{"formula": "CoAg4Cu3", "sg": "P3m1", "case": "-1.5% biaxial strain in the (10-10) plane", "xc": "DFT (PBEsol)", "mean atomic volume [A^3/atom]": 14}
{"formula": "CaAu4Bi4", "sg": "I4/m, tetragonal", "xc": "DFT-LDA", "mean atomic volume [A^3/atom]": 25}
{"formula": "C6F6", "sg": "P21/c, monoclinic", "lab value": "C6F6 (I41/a): volume = 12.62 Å³/atom (125 K, diffraction)", "xc": "r2SCAN+D3(BJ)", "remark": "doubtful: two programs disagree under rVV10", "mean atomic volume [A^3/atom]": 12}
{"formula": "Ir4AgCu", "sg": "Amm2", "case": "-2.4% uniaxial strain along [010]", "xc": "hybrid DFT (HSE06)", "mean atomic volume [A^3/atom]": 14}
{"formula": "PdNi3Au3In3", "sg": "P3m1, trigonal", "case": "-0.8% biaxial strain in the (0001) plane", "xc": "PET-OMat-S (machine-learned potential)", "mean atomic volume [A^3/atom]": 18}
{"formula": "Cs4MgCdPb2", "sg": "C2/m, monoclinic", "xc": "SOGGA", "mean atomic volume [A^3/atom]": 45}
{"formula": "Sr2PdGa3", "sg": "P-6m2", "xc": "BEEF-vdW", "mean atomic volume [A^3/atom]": 26}
{"formula": "L12 PdCu3", "sg": "Pm-3m", "lab value": "volume = 12.56 Å³/atom (diffraction)", "xc": "hybrid DFT (HSE06)", "mean atomic volume [A^3/atom]": 13}